Computed values

L12 ScPd$_{3}$ (Pm$\bar{3}$m, No. 221) by HSE06 -> volume 15.8 Å^3/atom [experiment: volume = 15.63 Å³/atom (diffraction)]
triclinic C$_{50}$H$_{56}$F$_{4}$N$_{4}$S$_{2}$ (P$\bar{1}$, No. 2) by r2SCAN+D3(BJ) (remark: doubtful: it includes the strain energy of another functional's geometry) -> formation energy from the elements -0.15 eV/atom
Cd6Au (R-3) by PBEsol+SOC -> mean density of states in a window of roughly ±0.2 eV centred on E$_{F}$ 0.298 states/eV per atom
GaBP2 (P3m1), +0.8% biaxial strain in the (11-20) plane by GW (G0W0 from r2SCAN) -> calculated E$_{g}$ 0.96 eV
α-Fe2O3 (R-3c), at 5 GPa by vdW-DF-cx (remark: doubtful: the result may owe much to the strain of another method's geometry) -> magnetic moment 0.40 μB per atom [experiment: Fe2O3 (α (hematite), R-3c) at ambient pressure: saturation moment per atom = 0.002 μB (in a saturating field, along perpendicular to [111], weak ferromagnetic moment of canted antiferromagnet)]
triclinic C$_{8}$H$_{6}$N$_{2}$O$_{2}$Te$_{4}$ (P$\bar{1}$, No. 2), under biaxial strain of -2% in the (010) plane by r2SCAN+D3(BJ) -> distance from hydrogen to the furthest atom in its first coordination sphere 1.091 angstrom
monoclinic Pb$_{2}$Hf$_{2}$ZrO$_{8}$ (C2/m, No. 12), pressure: 20 GPa by rSCAN (remark: doubtful) -> electron band mass 1.16 m₀
rhombohedral WTiCSi (R3m, No. 160) by PBEsol -> formation energy from the elements -0.42 eV/atom
Zr2Nb2CN (P3m1) by PET-OMAD-S (machine-learned potential) -> G$_{H}$ 57.29 GPa, E$_{Hill}$ 153.8 GPa, C$_{11}$ 301.6 GPa, C$_{12}$ 85.88 GPa, C$_{13}$ 97.94 GPa, C$_{33}$ 299.8 GPa
tetragonal ordered CaS$_{0.5}$Se$_{0.5}$ (I$\bar{4}$2d, No. 122) by PET-OMat-S (machine-learned potential) -> formation energy from the elements -1.83 eV/atom
orthorhombic Ba$_{2}$ZnAl (Imm2, No. 44) by SCAN+rVV10 (remark: doubtful) -> mean density of states in a window of roughly ±0.2 eV centred on E$_{F}$ 0.735 states/eV per atom
FeMnPtAu5 (Pmm2) by r2SCAN -> mean density of states in a window of roughly ±0.2 eV centred on E$_{F}$ 0.416 states/eV per atom, spin polarization P close to the Fermi level -32.08 %, G$_{H}$ 27.44 GPa, E$_{Hill}$ 77.64 GPa, largest local spin magnetic moment μ$_{spin}$ 4.280 Bohr magnetons, Voigt-Reuss-Hill Poisson ratio ν$_{VRH}$ 0.415
Cu2ZnTiS2Se2 (Fmm2) by optB86b-vdW -> electron band mass 1.16 m₀
trigonal MoW$_{3}$S$_{7}$Te (P3m1, No. 156) by PBEsol+DMFT -> calculated E$_{g}$ 0.32 eV
hexagonal CaBi$_{2}$ZrO$_{6}$ (P$\bar{6}$m2, No. 187) by r2SCAN -> electron band mass 0.67 m₀
C10H10F6ClN2P (C2/m) by HSE06+D3 (remark: doubtful) -> hole effective mass (harmonic mean over directions) 7.560 m₀